Simulation summary

orthorhombic Hf-Ta-W-Mo compound HfTaWMo (Pmmm), at the lattice parameters of TiTaWMo by HSE06 => computed band gap 0.0 eV
tetragonal CaCu$_{2}$SiTe$_{4}$ (I-42m) by HSE06 => computed band gap 1.8 eV
trigonal gold chromium oxide Au$_{2}$CrO$_{2}$ (P-3m1), (0001) plane strained biaxially by +0.5% by HSE06 => spin polarization ratio near the Fermi energy 75.65 %, maximum spin magnetic moment on a single atom 2.591 μ_B, energy difference ΔE with respect to the unstrained lattice 0.519 meV atom⁻¹, average in-plane normal stress (+ tensile, − compressive) 1.349 GPa
trigonal thallium indium molybdenum oxide TlInMo$_{2}$O$_{8}$ (P-3m1) by HSE06 => formation energy from the elements -1.8 eV atom⁻¹
rhombohedral RbLi2SbBr6 (R-3, no. 148), +1.6% isotropic strain within the (0001) plane by DSH => computed minimum direct band gap 4.987 eV
orthorhombic scandium hafnium nitride Sc$_{2}$HfN (Immm), (001)-plane biaxial strain: +2.4%, cell clamped out of plane by LDA => electronic density of states near the Fermi level (within about 0.2 eV) 0.896 states/eV per atom, mean magnitude of the group velocity on the Fermi surface 2.597 10⁵ m/s
tetragonal sodium silver aluminum sulfide NaAgAl$_{2}$S$_{4}$ (I-4) by MACE-MPA-0+D3(BJ) (machine-learned potential) => c$_{44}$ 22.91 GPa, VRH Poisson's ratio 0.365, aggregate compressional wave velocity V$_{P}$ 5.004 km/s, speed of sound (shear waves, polycrystal) 2.304 km/s, Debye temperature (elastic) 278.1 K
rhombohedral strontium titanium fluoride SrTiF$_{6}$ (R-3) by GGA-PBEsol => formation energy from the elements -3.7 eV atom⁻¹
orthorhombic SiSSe (Ima2), (010) plane strained biaxially by +2% by rVV10 (remark: doubtful: it relaxed to a cell whose proportions differ from the given one's by over 8%) => atomic volume 27 Å³/atom
Pt6SnPb5 (R32) by GGA-PBEsol => aggregate compressional wave velocity V$_{P}$ 3.311 km/s, speed of sound (shear waves, polycrystal) 1.518 km/s, Debye temperature (elastic) 182.9 K
trigonal Fr$_{6}$Te$_{2}$SeS (P3) by rMGGAC => hole effective mass (harmonic mean over directions) 1.473 m₀
tetragonal yttrium vanadium oxide YVO$_{4}$ (I4$_{1}$/amd), under +1.5% shear between [001] and [100] by HISS+SOC (remark: without LO-TO splitting) => highest Γ-point phonon frequency 971 cm^-1; vs observed: unstrained YVO4 (I41/amd): highest zone-centre phonon = 891.1 cm⁻¹ (Raman)